DFT results

1. CuAgO [Cmme]: GGA-PBEsol volume 14.6 A^3/atom
2. α-SnS [Pnma], +3% biaxial strain in the (100) plane: rev-vdW-DF2 volume 25.6 A^3/atom; vs observed: unstrained SnS (Pnma): volume 24.54 Å³/atom (diffraction)
3. Ca2P [R-3m]: PBE+D3(BJ) volume 32.7 A^3/atom
4. zinc blende GaAs [F-43m]: DFT-LDA volume 22.0 A^3/atom; vs observed: volume 22.59 Å³/atom (diffraction)
5. GeSiCSn [P3m1]: rVV10 volume 18.9 A^3/atom
6. ordered Hf0.75Zr0.25Se2 [Amm2]: GGA-PBEsol volume 23.0 A^3/atom
7. zinc blende Si0.5Ge0.5, -0.5% biaxial strain in the (001) plane: Tersoff (force field) volume 21.1 A^3/atom
8. zinc-blende CdSe [F-43m]: GGA-PBEsol volume 28.0 A^3/atom; vs observed: CdSe (P63mc): volume 28.05 Å³/atom (diffraction)